tetragonal ScAu$_{2}$ in I4/mmm was studied in DFT-r2SCAN, where its e-ph resistivity at 300 K (I ∥ ab) equals 9.576 micro-ohm cm, its phonon-limited electrical resistivity ρ$_{c}$ at 300 K equals 11.22 micro-ohm cm, its electron-phonon mass enhancement parameter λ equals 0.174 and its electron MFP at 300 K equals 16.80 nm.
NaCl-type HfC (-1% biaxial strain in the (001) plane) was studied in DFT-PBEsol, where its e-ph resistivity at 300 K (I ∥ ab) equals 12.59 micro-ohm cm, its phonon-limited electrical resistivity ρ$_{c}$ at 300 K equals 13.34 micro-ohm cm, its electron-phonon mass enhancement parameter λ equals 0.172 and its electron MFP at 300 K equals 25.21 nm. As measured, unstrained HfC (Fm-3m) has a resistivity of 37 μΩ cm (295 K, handbook value). As measured, unstrained HfC (rock salt, Fm-3m) has a resistivity of 45 μΩ cm.
Within DFT-PBEsol, tetragonal MoTaW$_{2}$ in P4/mmm (on the lattice of TiTaW2) is found to have an e-ph resistivity at 300 K (I ∥ ab) of 3.984 micro-ohm cm, a phonon-limited electrical resistivity ρ$_{c}$ at 300 K of 4.050 micro-ohm cm, an electron-phonon mass enhancement parameter λ of 0.181 and an electron MFP at 300 K of 26.62 nm.
trigonal TaNbGe in P3m1 was studied in DFT-r2SCAN, where its e-ph resistivity at 300 K (I ∥ ab) equals 24.04 micro-ohm cm, its phonon-limited electrical resistivity ρ$_{c}$ at 300 K equals 26.79 micro-ohm cm, its electron-phonon mass enhancement parameter λ equals 0.450 and its electron MFP at 300 K equals 7.367 nm.
AlB2-type NbB2 in P6/mmm was studied in DFT-PBEsol (remark: doubtful), where its e-ph resistivity at 300 K (I ∥ ab) equals 8.622 micro-ohm cm, its phonon-limited electrical resistivity ρ$_{c}$ at 300 K equals 8.453 micro-ohm cm and its electron-phonon mass enhancement parameter λ equals 0.688. As measured, NbB2 (P6/mmm) has a resistivity of 12 μΩ cm (C32, hexagonal), a resistivity of 32 μΩ cm (AlB2 type, 298 K) and an electron–phonon coupling constant of 0.36 (polycrystal, by McMillan's formula, McMillan formula from calorimetric Tc and Debye temperature).
AlB2-type YB2 in P6/mmm (-3.6% biaxial strain in the (0001) plane, other dimensions held) was studied in DFT-PBEsol, where its e-ph resistivity at 300 K (I ∥ ab) equals 11.21 micro-ohm cm, its phonon-limited electrical resistivity ρ$_{c}$ at 300 K equals 15.88 micro-ohm cm, its electron-phonon mass enhancement parameter λ equals 0.416 and its electron MFP at 300 K equals 9.390 nm. In experiments on unstrained YB2 (P6/mmm), the resistivity is 39 μΩ cm (single crystal, in the basal plane, 293 K) and the resistivity is 39 μΩ cm (300 K).
Within DFT-r2SCAN, trigonal Li$_{2}$F in P$\bar{3}$m1 is found to have an e-ph resistivity at 300 K (I ∥ ab) of 5.261 micro-ohm cm and an electron MFP at 300 K of 26.82 nm.
hexagonal VAs in P6$_{3}$/mmc was studied in DFT-PBEsol, where its e-ph resistivity at 300 K (I ∥ ab) equals 50.67 micro-ohm cm, its phonon-limited electrical resistivity ρ$_{c}$ at 300 K equals 30.51 micro-ohm cm, its electron-phonon mass enhancement parameter λ equals 0.344 and its electron MFP at 300 K equals 4.926 nm. Experiment gives VAs (Pnma) a resistivity of 473 μΩ cm (powder, 300 K, four-lead).
Within DFT-PBEsol, hexagonal ReB2 in P63/mmc (-1% uniaxial strain along [0001]) is found to have an e-ph resistivity at 300 K (I ∥ ab) of 11.67 micro-ohm cm, a phonon-limited electrical resistivity ρ$_{c}$ at 300 K of 2.725 micro-ohm cm, an electron-phonon mass enhancement parameter λ of 0.213 and an electron MFP at 300 K of 18.98 nm.
BaSi2 in P-3m1 (on the lattice of CaSi2) was studied in DFT-r2SCAN, where its e-ph resistivity at 300 K (I ∥ ab) equals 18.89 micro-ohm cm, its phonon-limited electrical resistivity ρ$_{c}$ at 300 K equals 43.66 micro-ohm cm, its electron-phonon mass enhancement parameter λ equals 0.483 and its electron MFP at 300 K equals 8.180 nm.
Ru2Ir in P-3m1 was studied in DFT-PBEsol, where its e-ph resistivity at 300 K (I ∥ ab) equals 7.153 micro-ohm cm, its phonon-limited electrical resistivity ρ$_{c}$ at 300 K equals 10.71 micro-ohm cm, its electron-phonon mass enhancement parameter λ equals 0.579 and its electron MFP at 300 K equals 6.079 nm.
Within DFT-r2SCAN, AlB2-type VB$_{2}$ in P6/mmm is found to have an e-ph resistivity at 300 K (I ∥ ab) of 9.308 micro-ohm cm, a phonon-limited electrical resistivity ρ$_{c}$ at 300 K of 6.518 micro-ohm cm, an electron-phonon mass enhancement parameter λ of 0.319 and an electron MFP at 300 K of 9.428 nm. In experiments on it, the resistivity is 23 μΩ cm (AlB2 type) and the resistivity is 16 μΩ cm.
Within DFT-PBEsol, PtCu3 in Pm-3m (+2.4% uniaxial strain along [001], other dimensions held) (remark: doubtful) is found to have an e-ph resistivity at 300 K (I ∥ ab) of 3.702 micro-ohm cm, a phonon-limited electrical resistivity ρ$_{c}$ at 300 K of 3.864 micro-ohm cm, an electron-phonon mass enhancement parameter λ of 0.158 and an electron MFP at 300 K of 26.85 nm. Measurements on unstrained PtCu3 (Pm-3m) find a resistivity of 2.7 μΩ cm (298 K, ordered, phonon part only). Measurements on unstrained PtCu3 (ordered L1_2, Pm-3m) find a resistivity of 2.7 μΩ cm (298 K, phonon part only, residual resistivity subtracted).
Within DFT-r2SCAN, 3C-Ag (+1.5% biaxial strain in the (001) plane, other dimensions held) is found to have an e-ph resistivity at 300 K (I ∥ ab) of 2.051 micro-ohm cm, a phonon-limited electrical resistivity ρ$_{c}$ at 300 K of 2.041 micro-ohm cm, an electron-phonon mass enhancement parameter λ of 0.159 and an electron MFP at 300 K of 43.53 nm. Measurements on unstrained Ag (Fm-3m) find a resistivity of 1.6 μΩ cm (300 K), a resistivity of 1.61 μΩ cm (298 K, high purity) and an electron–phonon coupling constant of 0.11 (tunnelling).
Within DFT-r2SCAN, tetragonal ordered W$_{0.5}$Mo$_{0.5}$ in P4/nmm is found to have an e-ph resistivity at 300 K (I ∥ ab) of 6.383 micro-ohm cm, a phonon-limited electrical resistivity ρ$_{c}$ at 300 K of 6.366 micro-ohm cm, an electron-phonon mass enhancement parameter λ of 0.320 and an electron MFP at 300 K of 14.91 nm.
Within DFT-r2SCAN, beta-Sn in I41/amd is found to have an e-ph resistivity at 300 K (I ∥ ab) of 9.469 micro-ohm cm, a phonon-limited electrical resistivity ρ$_{c}$ at 300 K of 16.54 micro-ohm cm, an electron-phonon mass enhancement parameter λ of 0.803 and an electron MFP at 300 K of 8.598 nm. As measured, Sn (I41/amd) has a resistivity of 9.01 μΩ cm (in the basal plane, at 273 K, on a single crystal), a resistivity of 13.3 μΩ cm (tetragonal, along c, 298 K) and an electron–phonon coupling constant of 0.72 (tunnelling).
trigonal PdTe$_{2}$ in P$\bar{3}$m1 (at 2 GPa) was studied in DFT-PBEsol, where its e-ph resistivity at 300 K (I ∥ ab) equals 14.60 micro-ohm cm, its phonon-limited electrical resistivity ρ$_{c}$ at 300 K equals 17.50 micro-ohm cm, its electron-phonon mass enhancement parameter λ equals 0.483 and its electron MFP at 300 K equals 8.825 nm. In experiments on PdTe2 (CdI2 type, P-3m1) at ambient pressure, the resistivity is 60 μΩ cm (ceramic, 300 K, electrical resistivity). In experiments on PdTe2 (CdI2-type trigonal, P-3m1) at ambient pressure, the resistivity is 36.8 μΩ cm (single crystal, in the basal plane, 300 K, four-probe resistivity). In experiments on PdTe2 (P-3m1) at ambient pressure, the electron–phonon coupling constant is 0.572 (by McMillan's formula, McMillan equation).
rock-salt ZrN (+1.2% biaxial strain in the (001) plane) was studied in DFT-PBEsol, where its e-ph resistivity at 300 K (I ∥ ab) equals 13.06 micro-ohm cm, its phonon-limited electrical resistivity ρ$_{c}$ at 300 K equals 11.06 micro-ohm cm, its electron-phonon mass enhancement parameter λ equals 0.728 and its electron MFP at 300 K equals 5.603 nm. Measurements on unstrained ZrN (Fm-3m) find an electron–phonon coupling constant of 0.67. Measurements on unstrained ZrN (cubic (A1), Fm-3m) find a resistivity of 13.6 μΩ cm. Measurements on unstrained ZrN (rock-salt, Fm-3m) find a resistivity of 13.6 μΩ cm (bulk, approximate).
Within DFT-PBEsol, AlB2-type LuB$_{2}$ is found to have an e-ph resistivity at 300 K (I ∥ ab) of 9.160 micro-ohm cm, a phonon-limited electrical resistivity ρ$_{c}$ at 300 K of 10.34 micro-ohm cm, an electron-phonon mass enhancement parameter λ of 0.355 and an electron MFP at 300 K of 11.77 nm.
AlB2-type ZrB$_{2}$ in P6/mmm was studied in DFT-r2SCAN, where its e-ph resistivity at 300 K (I ∥ ab) equals 4.823 micro-ohm cm, its phonon-limited electrical resistivity ρ$_{c}$ at 300 K equals 5.899 micro-ohm cm, its electron-phonon mass enhancement parameter λ equals 0.126 and its electron MFP at 300 K equals 47.43 nm. In experiments on ZrB2 (P6/mmm), the resistivity is 9.2 μΩ cm (hexagonal) and the resistivity is 10 μΩ cm (AlB2-type hexagonal, ceramic, 300 K, four-probe ac resistivity).
Within DFT-PBEsol, tetragonal Pt$_{2}$Si (at 8 GPa) is found to have an e-ph resistivity at 300 K (I ∥ ab) of 4.319 micro-ohm cm, a phonon-limited electrical resistivity ρ$_{c}$ at 300 K of 3.265 micro-ohm cm, an electron-phonon mass enhancement parameter λ of 0.262 and an electron MFP at 300 K of 39.41 nm. Experiment gives Pt2Si (I4/mmm) a resistivity of 35.2 μΩ cm (film, 295 K, four-point probe).
Within DFT-PBEsol, trigonal VMoC in P3m1 is found to have an e-ph resistivity at 300 K (I ∥ ab) of 12.29 micro-ohm cm, a phonon-limited electrical resistivity ρ$_{c}$ at 300 K of 9.257 micro-ohm cm, an electron-phonon mass enhancement parameter λ of 0.293 and an electron MFP at 300 K of 8.971 nm.
hcp Y in P6$_{3}$/mmc was studied in DFT-PBEsol (remark: doubtful), where its e-ph resistivity at 300 K (I ∥ ab) equals 69.56 micro-ohm cm. When it is measured, the resistivity is 72.5 μΩ cm (single crystal, in the basal plane, 298 K).
NbSiAs in P4/nmm (at 4 GPa) was studied in DFT-PBEsol, where its e-ph resistivity at 300 K (I ∥ ab) equals 31.20 micro-ohm cm, its phonon-limited electrical resistivity ρ$_{c}$ at 300 K equals 37.98 micro-ohm cm, its electron-phonon mass enhancement parameter λ equals 0.160 and its electron MFP at 300 K equals 15.40 nm. As measured, NbSiAs (P4/nmm) at ambient pressure has a resistivity of 410 μΩ cm (300 K).
Within DFT-PBEsol, hcp Zn in P63/mmc is found to have an e-ph resistivity at 300 K (I ∥ ab) of 5.413 micro-ohm cm, a phonon-limited electrical resistivity ρ$_{c}$ at 300 K of 6.012 micro-ohm cm, an electron-phonon mass enhancement parameter λ of 0.425 and an electron MFP at 300 K of 17.93 nm. In experiments on it, the resistivity is 5.9 μΩ cm (hexagonal, single crystal, in the basal plane, 298 K), the resistivity is 5.83 μΩ cm (single crystal, along c, 273 K) and the electron–phonon coupling constant is 0.38 (hcp).
RuIrAgMo in P3m1 (on the lattice of RuIrAgCu) was studied in DFT-PBEsol, where its e-ph resistivity at 300 K (I ∥ ab) equals 9.726 micro-ohm cm, its phonon-limited electrical resistivity ρ$_{c}$ at 300 K equals 20.76 micro-ohm cm, its electron-phonon mass enhancement parameter λ equals 0.424 and its electron MFP at 300 K equals 7.002 nm.
rhombohedral MoB$_{2}$ (+1% biaxial strain in the (0001) plane) was studied in DFT-PBEsol, where its e-ph resistivity at 300 K (I ∥ ab) equals 13.09 micro-ohm cm, its phonon-limited electrical resistivity ρ$_{c}$ at 300 K equals 6.408 micro-ohm cm, its electron-phonon mass enhancement parameter λ equals 0.376 and its electron MFP at 300 K equals 9.829 nm. Experimentally, unstrained MoB2 (hexagonal, P6/mmm) has a resistivity of 45 μΩ cm.
Within DFT-r2SCAN, AlB2-type TiB$_{2}$ in P6/mmm (at 3 GPa) is found to have an e-ph resistivity at 300 K (I ∥ ab) of 6.128 micro-ohm cm, a phonon-limited electrical resistivity ρ$_{c}$ at 300 K of 7.739 micro-ohm cm, an electron-phonon mass enhancement parameter λ of 0.125 and an electron MFP at 300 K of 38.95 nm. Experimentally, TiB2 (P6/mmm) at ambient pressure has a resistivity of 9 μΩ cm (298 K, probably sintered sample) and a resistivity of 6.5 μΩ cm (single crystal, along c, 293 K).
Within DFT-PBEsol, rock-salt ScS (+3% biaxial strain in the (111) plane) (remark: doubtful) is found to have an e-ph resistivity at 300 K (I ∥ ab) of 36.11 micro-ohm cm, a phonon-limited electrical resistivity ρ$_{c}$ at 300 K of 33.47 micro-ohm cm, an electron-phonon mass enhancement parameter λ of 0.903 and an electron MFP at 300 K of 2.658 nm. Experimentally, unstrained ScS (Fm-3m) has a resistivity of 20 μΩ cm (300 K). Experimentally, unstrained ScS (rocksalt, Fm-3m) has an electron–phonon coupling constant of 0.61 (ceramic, by McMillan's formula, specific heat with McMillan formula).
cubic Pt in Fm$\bar{3}$m (+1.5% biaxial strain in the (001) plane) was studied in DFT-r2SCAN, where its e-ph resistivity at 300 K (I ∥ ab) equals 10.82 micro-ohm cm, its phonon-limited electrical resistivity ρ$_{c}$ at 300 K equals 11.25 micro-ohm cm, its electron-phonon mass enhancement parameter λ equals 0.746 and its electron MFP at 300 K equals 4.837 nm. In the lab, unstrained Pt (Fm-3m) shows a resistivity of 10.7 μΩ cm (293 K), a resistivity of 9.81 μΩ cm (273 K, bulk metal) and an electron–phonon coupling constant of 0.6 (empirical, from tunnelling, Tc and specific heat).
D022 TaAl3 in I4/mmm (at 9 GPa) was studied in DFT-r2SCAN (remark: doubtful), where its e-ph resistivity at 300 K (I ∥ ab) equals 17.24 micro-ohm cm, its phonon-limited electrical resistivity ρ$_{c}$ at 300 K equals 19.07 micro-ohm cm, its electron-phonon mass enhancement parameter λ equals 0.084 and its electron MFP at 300 K equals 43.81 nm. Experimentally, TaAl3 (I4/mmm) at ambient pressure has a resistivity of 141.9 μΩ cm.
L12 YIn$_{3}$ (+1% biaxial strain in the (001) plane) was studied in DFT-PBEsol, where its e-ph resistivity at 300 K (I ∥ ab) equals 13.66 micro-ohm cm, its phonon-limited electrical resistivity ρ$_{c}$ at 300 K equals 12.39 micro-ohm cm, its electron-phonon mass enhancement parameter λ equals 0.450 and its electron MFP at 300 K equals 9.540 nm. Experimentally, unstrained YIn3 (Pm-3m) has a resistivity of 8 μΩ cm (single crystal, 295 K, four-wire resistance).